First-principles data

Q: What does N12-SX give for the Cu₂Ca₂PAs (112̄0) surface (space group P6̄m2, No. 187) (4.1 Å thick film)?
A: The calculated minimum direct band gap is 1.775 eV.

Q: What does DFT-PBEsol give for Cu₈Sb (space group I4/mmm, No. 139) (remark: without LO-TO splitting)?
A: The ω_max(Γ) is 225 1/cm.

Task: estimate the DFT-PBEsol result for the Ti₂CoS₄ (010) surface (space group C2/m, No. 12) (8.3 Å thick film) (remark: doubtful).
Answer: electron work function 4.89 eV

Q: What does rVV10 give for a sheet of SnPtS3Se (space group Cm) (1 layer)?
A: The cleavage energy Ecl is 0.40 J m⁻².

Task: estimate the PET-OMat-S (machine-learned potential) result for Ga₃InAg₃ (space group P6₃/mmc, No. 194).
Answer: atomic volume 20.5 Å³ per atom

Task: estimate the DFT-r2SCAN result for Mn₄NbZr (space group P3̄m1, No. 164).
Answer: a 5.164 Å, unit cell dimension c 8.451 Å, mass density 6.872 g/cc, average distance from each atom to its closest neighbor 2.706 Å and separation of the closest pair of atoms 2.550 Å

Q: What does DFT-PBEsol give for KNO2 (space group P21/c)?
A: The atomic volume is 18.0 Å³ per atom.
Experiment gives KNO2 (Cm) a volume of 18.41 Å³/atom (diffraction).

Task: estimate the DFT-HSE06 result for a Cuᵢ× center in Pt₅SSe₄Te₅ (space group P3m1, No. 156) (45-atom supercell).
Answer: density of electronic states g(E) within roughly 0.4 eV on either side of the Fermi level 0.303 states/eV per atom

Q: What does DFT-HSE06 give for a (100) film of Na3H2I (about 9 Å thick (on the ordered crystal's own axes), with Ag for the outermost Na)?
A: The ionization potential is 5.93 eV.

Q: What does HSE12s give for a (100)-oriented film of Au₂Zr (thickness ~7 Å, Ag replacing the outermost Au atoms)?
A: The calculated energy gap is 0.00 eV.

Task: estimate the r²SCAN+D3(BJ)-ATM+SOC result for the Al₈Mo₂Nb (100) surface (space group C2/m, No. 12) (13.6 Å thick film).
Answer: density of electronic states g(E) within roughly 0.2 eV on either side of the Fermi level 0.346 states/eV per atom

Task: estimate the HSE06+D3 result for Mo₄Se₇S (space group R3m, No. 160).
Answer: calculated energy gap 1.48 eV